Within r2SCAN, Al₄Co₅Ge (P4/mmm) (remark: doubtful: the run may have ended in a false, metastable or unconverged electronic or spin state; without LO-TO splitting) is found to have a highest phonon wavenumber at q = 0 (without LO–TO splitting) of 382 cm⁻¹. LaAlSi2 (P-3m1) was studied in PET-MAD-S 1.6 (machine-learned potential), where its lowest optical phonon frequency at Γ (imaginary shown as negative) equals 77.76 cm⁻¹. Within HSE06, InPt₂Sc (Cmcm) is found to have a formation energy of -1.08 eV per atom. Within G0W0+BSE, SiSe2 (I-42d) is found to have a ground-state direct-exciton binding energy of 0.283 eV, a lowest dipole-allowed exciton energy of 3.787 eV and a refractive index at λ = 589 nm from the Bethe–Salpeter equation of 2.557. Within r²SCAN+SOC, CdSnZn2Te4 (C2/m) (+3% biaxial strain in the (010) plane) is found to have a N(E) within ~0.2 eV of EF of 0.157 states/eV per atom. Ge5SSe3Te (R3m) (-1% biaxial strain in the (0001) plane) was studied in PET-OMAD-S (machine-learned potential), where its mean atomic volume equals 22.2 Å³ per atom. When unstrained YSi2 (alpha-ThSi2 type, I41/amd) is measured, a = 4.04, c = 13.42 Å. When unstrained YSi2 (tetragonal, I41/amd) is measured, the density is 4.39 g/cm³ (theoretical density). Within r2SCAN, ThSi2-type yttrium disilicide (+1% (001) biaxial strain) is found to have an a-axis lattice constant of 4.017 Å, a c of 14.34 Å, a crystallographic density Dx of 4.165 g/cm³, a mean nearest-neighbour distance of 2.589 Å, a minimum first-shell coordination distance d_min of Y of 3.079 Å and a distance from yttrium to the furthest atom in its first coordination sphere of 3.127 Å. Ba3CdO4 (Cmmm) was studied in PBEsol, where its incompressibility equals 63 GPa. GaBP₂ (Pmc2₁) was studied in PBEsol (remark: without LO-TO splitting), where its highest phonon wavenumber at q = 0 (without LO–TO splitting) equals 713 cm⁻¹. Within PBEsol, CuLuGe (P6₃/mmc) is found to have a lowest optical phonon frequency at Γ (imaginary shown as negative) of -95.44 cm⁻¹. PtAl (P4/mmm) was studied in r²SCAN+rVV10, where its mean atomic volume equals 14.3 Å³ per atom. Within PBEsol, Cu₂GeS₂Se (Imm2) (-1% (001) biaxial strain) is found to have a mean atomic volume of 18.8 Å³ per atom. Within EAM (force field), Mo₂TaTi (Pmmm) is found to have an incompressibility of 202 GPa. Within HSE06, Al₄N₂PAs (Cm) is found to have a formation energy of -0.64 eV per atom. Within r2SCAN, FeCoNi2 (P4/mmm) (+2% biaxial strain in the (001) plane, other dimensions held) (remark: without LO-TO splitting) is found to have a highest phonon wavenumber at q = 0 (without LO–TO splitting) of 273 cm⁻¹. Within PET-MAD-S 1.6 (machine-learned potential), In₂CuSrGe (I4mm) is found to have an elastic tensor component C44 of 36.42 GPa, a polycrystalline Poisson's ratio ν (Hill average) of 0.262, a longitudinal sound velocity vl (polycrystalline) of 3.997 km s⁻¹, a polycrystalline shear wave velocity of 2.270 km s⁻¹ and a θD from the mean sound velocity of 264.8 K. Within BEEF-vdW, BiPt₄Sc₄Sb₃ (P4̄3m) (remark: doubtful: the gap is so narrow that the bands may be inverted) is found to have a hole eff. mass (directional harmonic avg.) of 0.109 m0. Within r²SCAN0, Ga₃AlP₄ (P3m1) is found to have a calculated Eg^dir of 3.224 eV. Within DD-r²SCANH, LiNaH₄O₂BrI (Pm) (under 8 GPa pressure) is found to have a calculated VBM–CBM gap of 6.95 eV. Within r2SCAN, Mn₃FeB₂ (Fmm2) is found to have a lowest optical phonon frequency at Γ (imaginary shown as negative) of 255.7 cm⁻¹. Measurements on Mn3Ga (cubic D0_3, Fm-3m) find a saturation moment per atom of 0.133 μB (film, 300 K, on V-buffered MgO, possible atomic disorder). Within WC, D03 Mn3Ga (Fm-3m) (remark: not the ground state) is found to have a net magnetic moment μ of 1.51 μB/atom. Within r²SCAN+D3(BJ), vanadium diselenide (P6₃mc) (remark: doubtful) is found to have a lowest optical phonon frequency at Γ (imaginary shown as negative) of 25.92 cm⁻¹. Within r²SCAN+D3(BJ)+SOC, Pt3Sb (P63/mmc) (on the lattice of Rh3Sb) is found to have a N(E) within ~0.2 eV of EF of 0.614 states/eV per atom. When unstrained Cu0.8Ni0.2 (alloy) is measured, the band gap is 0 eV (metallic, no gap). Within LDA, Cu₄Ni (I4/m) (+2.4% (001) biaxial strain) is found to have a calculated VBM–CBM gap of 0.00 eV. Ba2SrLu4O9 (R3) was studied in HSEsol (remark: doubtful: it includes the strain energy of another functional's geometry), where its ΔH_mix relative to Ba₃Lu₄O₉ (R3) and Sr₃Lu₄O₉ (R3) equals -10.91 meV/atom. Within HISS, InLuSe₂ (R3m) (-1% (0001) biaxial strain) is found to have a calculated VBM–CBM gap of 1.14 eV. Within HSE06, AlCa₃N (Pm3̄m) is found to have a calculated VBM–CBM gap of 0.00 eV. Measurements on Sn2Ir (Fm-3m) find a volume of 21.22 Å³/atom (diffraction). Within HSE06, Sn₂Ir (Fm3̄m) is found to have a mean atomic volume of 21.2 Å³ per atom. Within PET-OMAD-S (machine-learned potential), LiNaTeO₄ (I4̄) (under uniaxial strain of +0.8% in the [110] direction) is found to have an E_strain of 0.130 meV/atom and a σ (uniaxial, tension positive) of 0.287 GPa. Within r2SCAN, Al₂GeTe (I4̄2d) is found to have a static dielectric constant ε0 of 12.4. Within LAK, AlCoSi (P2₁/m) (under 3 GPa pressure) is found to have a N(E) within ~0.2 eV of EF of 0.440 states/eV per atom. TaBa₂RbO₅ (Immm) was studied in r2SCAN, where its crystallographic density Dx equals 6.442 g/cm³, its mean nearest-neighbour distance equals 2.276 Å, its a-axis lattice constant equals 4.060 Å, its cell parameter along the b axis equals 6.530 Å, its c equals 12.08 Å and its average distance from the Ba site to its 7 nearest neighbors equals 2.719 Å.